First-principles data

Crystal; Space group; System; Method; Remark; Result; measured
Lu6PdIn2; P-62m; -; PET-OMat-S (machine-learned potential); -; B0 56 GPa; -
FePt5; Cmmm; spins alternating (110) planes; N12; doubtful: it includes the strain energy of another functional's geometry; ΔE relative to the FM-initialized calculation 35.35 meV per Fe atom; -
HfTi2Cr2N5; R-3m; -; PBEsol; not the ground state; V/N 9.4 Å3/atom; -
ZrNbSn2S8; Pm; -; HSE06+D3(BJ); doubtful: it includes the strain energy of another functional's geometry; formation energy from the elements -0.97 eV atom⁻¹; -
Ca3PbSe4; Imma; -; revTPSS; doubtful: it includes the strain energy of another functional's geometry; formation energy from the elements -1.75 eV atom⁻¹; -
MgZrPt; P-62m; -; r2SCAN; -; lowest ω_opt(Γ) (< 0 if imaginary) 81.05 cm^-1; -
Sr2As2O2Se3; C2/m; on the lattice of Sr2Sb2O2Se3; HSE06; -; "mean nearest-neighbour distance 2.257 Å; d_avg (As site to first-shell neighbours) 1.750 Å"; -
Rb3NbO4; I-42m; -; PBEsol; -; theoretical smallest valence-to-conduction band gap at the same k-point 3.401 eV; -
InAl2NAs2; P3m1; -; LDA; -; density of states within about 0.4 eV of the Fermi energy 0.132 states/eV per atom; -
GaCl3; P-1; -; r2SCAN+D3(BJ); -; "unit-cell edge length a 6.761 Å; length of lattice vector b 6.841 Å; lattice constant c 6.846 Å; volumetric mass density 2.566 g/cm3; mean nearest-neighbour distance 2.159 Å; shortest Ga–X distance (X in the first shell) 2.105 Å"; density = 2.47 g/cm³ (triclinic)
PtAg3; I4/mmm; -; PET-OMat-S (machine-learned potential); -; "modulus of rigidity (Hill average) 33.88 GPa; Young's modulus E in the Hill approximation 92.87 GPa; single-crystal elastic constant C11 146.7 GPa; single-crystal elastic constant C12 101.4 GPa; single-crystal elastic constant C13 109.4 GPa; single-crystal elastic constant C33 141.6 GPa"; -
HoMg2; Fd-3m; -; PBEsol+SOC; -; magnetic moment per atom 1.15 μB/atom; -
Ba6SiGeO2; P4/mmm; -; HSE06; -; theoretical bandgap energy 0.00 eV; -
simple hexagonal silicon; -; started as P6/mmm; r2SCAN+D4; -; V/N 14.8 Å3/atom; Si (Fd-3m): volume = 20.02 Å³/atom (diffraction)
ZrW2O8; P-3m1; -; r2SCAN+rVV10; doubtful; directionally averaged hole effective mass (harmonic mean) 4.173 m_e; -
MgCd3Zn2S6; P3m1; -3% biaxial strain in the (11-20) plane; LDA; -; theoretical smallest valence-to-conduction band gap at the same k-point 1.179 eV; -